| Crystal | Space group | System | Functional | Remark | Result | observed |
|---|---|---|---|---|---|---|
| Ba2GeSe4 | Ama2 | - | r2SCAN | - | atomic volume 32.9 Å3/atom | Ba2GeSe4 (P21/m): volume 30.72 Å³/atom (diffraction) |
| AlB2-type TiB2 | P6/mmm | +2.4% equibiaxial strain in (10-10) | PBEsol | - | atomic volume 8.7 Å3/atom | unstrained TiB2 (P6/mmm): volume 8.59 Å³/atom (diffraction) |
| Al2ZrO5 | Cmcm | ε_biax = +1% in the (001) plane, all other strains zero | r2SCAN | - | energy difference ΔE with respect to the unstrained lattice 3.044 meV atom⁻¹; mean in-plane stress σ∥ (positive = tensile) 4.280 GPa | - |
| V2Ir3 | I4/mmm | - | PET-OMat-S (machine-learned potential) | - | atomic volume 14.4 Å3/atom | - |
| ZrAu2Zn | Fm-3m | - | PBEsol | - | atomic volume 17.4 Å3/atom | - |
| Ti2WNi | Fm-3m | +1% uniaxial strain along [001] | HSE06 | without LO-TO splitting | ω_max(Γ) 284 cm-1 | - |
| BeCu2GeTeSe3 | P1 | - | r2SCAN | - | average distance d_avg from Se to the 4 nearest atoms 2.377 Å | - |
| AlGa4NPAs3 | Cm | - | PBEsol+D3(BJ) | doubtful: it includes the strain energy of another functional's geometry | energy of mixing ΔE_mix (reference states: Ga5NPAs3 and Al5NPAs3, both in space group Cm) 28.59 meV atom⁻¹ | - |
| La5YSnSiC2 | Immm | - | PET-MAD-S 1.6 (machine-learned potential) | - | E_form -0.52 eV/atom | - |
| Ni2CoGa | F-43m | - | PBEsol+DMFT | - | maximum long-time d-shell magnetic moment in the paramagnetic phase 0.762 μ_B; max. instantaneous d moment 1.534 μ_B; quasiparticle mass renormalisation 2.335 | - |
| ScInGaAl | Pmmm | - | PBEsol | - | calculated band gap 0.00 eV | - |
| ordered SrS0.5Te0.5 | R-3m | same cell size and shape as Ca2STe | LC-ωPBE | - | calculated minimum direct energy gap 7.419 eV | - |